Crystal; Space group; System; Theory; Result; expt.
orthorhombic Mg2VO3; Immm, No. 71; neutral O vacancy (site 2 of 2), 48 atoms per supercell; HSE06; "theoretical largest energy gap near the Fermi level 3.569 eV; theoretical E_gap (HOMO-LUMO) 3.569 eV; total magnetic moment per cell 0.000 μ_B; largest local spin magnetic moment μ_spin 2.339 μ_B"; -
zincite (ZnO); -; -; DD-r²SCANH; "theoretical largest energy gap near the Fermi level 3.344 eV; theoretical E_gap (HOMO-LUMO) 3.344 eV"; band gap 3.3 eV (adamantine, 300 K)
Cd2HgZnS4; P1; neutral S vacancy (next to 3 Cd and 1 Zn), 32-atom cell; HSE06; "theoretical largest energy gap near the Fermi level 2.086 eV; theoretical E_gap (HOMO-LUMO) 2.086 eV"; -
monoclinic Mg3GeSi4N8; C2, No. 5; neutral Si vacancy (site 1 of 3), 32 atoms per supercell; HSE06; "theoretical largest energy gap near the Fermi level 1.251 eV; theoretical E_gap (HOMO-LUMO) 1.251 eV"; -
SrAcO2I; I4mm; Te substituting for I, 1 in 5; LDA; "theoretical largest energy gap near the Fermi level 2.707 eV; theoretical E_gap (HOMO-LUMO) 0.000 eV"; -
orthorhombic SrSnS3; Cmcm, No. 63; Sb atom occupying a S lattice site (5-fold site), on 1 of 18 sublattice sites; CAM-B3LYP; "theoretical largest energy gap near the Fermi level 3.074 eV; theoretical E_gap (HOMO-LUMO) 3.074 eV; total magnetic moment per cell 1 μ_B; largest local spin magnetic moment μ_spin 0.455 μ_B"; -
CoFCl; -; neutral Cl vacancy in a sheet, 36 atoms per supercell; HSE06; "theoretical largest energy gap near the Fermi level 0.844 eV; theoretical E_gap (HOMO-LUMO) 0.414 eV; total magnetic moment per cell 35 μ_B; largest local spin magnetic moment μ_spin 2.535 μ_B"; -
Sr3Sn2O7; Cmcm; -; rSCAN; "theoretical largest energy gap near the Fermi level 3.130 eV; theoretical E_gap (HOMO-LUMO) 3.130 eV"; -
cubic SrB6; Pm-3m, No. 221; -; HSE06; "theoretical largest energy gap near the Fermi level 0.456 eV; theoretical E_gap (HOMO-LUMO) 0.456 eV"; band gap 1.15 eV (cubic hexaboride, single crystal, ARPES)
monoclinic Na2MgZrSe4; P2/m, No. 10; -; DD-RSH-CAM; "theoretical largest energy gap near the Fermi level 1.674 eV; theoretical E_gap (HOMO-LUMO) 1.674 eV"; -
scheelite-type SrWO4; -; Sc atom occupying a W lattice site, on 1 of 10 sublattice sites; PBEsol; "theoretical largest energy gap near the Fermi level 3.420 eV; theoretical E_gap (HOMO-LUMO) 0.384 eV"; -
orthorhombic RbCu2Br3; Cmcm, No. 63; -; LDA; "theoretical largest energy gap near the Fermi level 1.469 eV; theoretical E_gap (HOMO-LUMO) 1.469 eV"; -
rhombohedral In15PbO24; R-3, No. 148; -; r2SCAN; "theoretical largest energy gap near the Fermi level 1.097 eV; theoretical E_gap (HOMO-LUMO) 0.000 eV"; -
HgTe; F-43m; As substituting for Hg, 1 in 16; mTASK; "theoretical largest energy gap near the Fermi level 0.542 eV; theoretical E_gap (HOMO-LUMO) 0.000 eV"; undoped HgTe (zincblende, F-43m): band gap 0.0 eV (298 K, zero-gap, direct)
Pb5SnS5Se; P3m1; Te substituting for Se, 1 in 4; HLE17; "theoretical largest energy gap near the Fermi level 1.108 eV; theoretical E_gap (HOMO-LUMO) 1.108 eV"; -
rhombohedral Ga2SnI6; R3, No. 146; In atom occupying a Sn lattice site, on 1 of 4 sublattice sites; HSE06+D3(BJ); "theoretical largest energy gap near the Fermi level 1.394 eV; theoretical E_gap (HOMO-LUMO) 0.727 eV; total magnetic moment per cell 1 μ_B; largest local spin magnetic moment μ_spin 0.336 μ_B"; -